DFT results

trigonal InGaAsSb [P3m1], (112̄0) surface, film 6.6 angstroms in thickness / PBE+D4 / ionization potential 5.02 eV
tetragonal LaVO₄ [I4₁/amd], (110) surface, film 5.3 angstroms in thickness / DFT (PBEsol) / ionization potential 7.20 eV
monoclinic Ga₂S₂Se [Cc], (010) surface, film 9.8 angstroms in thickness / rev-vdW-DF2 / ionization potential 6.08 eV
trigonal AlBN₂ [P3m1], (112̄0) surface, film 8.6 angstroms in thickness / HSE06@PBE / ionization potential 6.01 eV
tetragonal SrTiO3 [I4/mcm], (100) surface, 11.0 Å film / DFT (PBEsol) / ionization potential 6.31 eV [observed: SrTiO3 (cubic perovskite, Pm-3m): ionisation energy = 7.5 eV ((001) face, photoelectron spectroscopy)]
orthorhombic Si₃C₂Ge [Imm2], (100) surface, film 9.6 angstroms in thickness / DFT (LDA) / ionization potential 5.50 eV
GeHfO3, sheet / DFT (r2SCAN) / ionization potential 6.11 eV
LiGaS2 [Pna21], (110) surface, 10.1 Å film / HSE06@PBE / ionization potential 5.99 eV
monoclinic Hf₃ZrSe₈ [C2/m], 2D form, thickness of 2 layers / optB88-vdW / ionization potential 5.90 eV
rhombohedral BiSbTe₃ [R3m], 2D form, thickness of 3 layers / HSE06@PBE (remark: doubtful) / ionization potential 4.87 eV
ferroelectric LiTaO₃, (112̄0) surface, film 10.3 angstroms in thickness / r2SCAN+D3(BJ) / ionization potential 7.26 eV
Ga2AlAs2Sb [Cm], (010) surface, 8.4 Å film / hybrid DFT (HSE06) / ionization potential 5.35 eV
tetragonal Na₄H₃F [P4/mmm], (110) surface, film 7.2 angstroms in thickness / DFT (PBE) / ionization potential 4.30 eV
rhombohedral InAlP₂ [R3m], (112̄0) surface, film 4.0 angstroms in thickness / DFT (LDA) / ionization potential 5.87 eV
rhombohedral TlVC₂ [R3m], (112̄0) surface, film 7.0 angstroms in thickness / DFT (PBE) / ionization potential 3.75 eV
tetragonal TiBrCl [P4/nmm], (100) surface, film 6.9 angstroms in thickness / DFT (PBEsol) / ionization potential 4.23 eV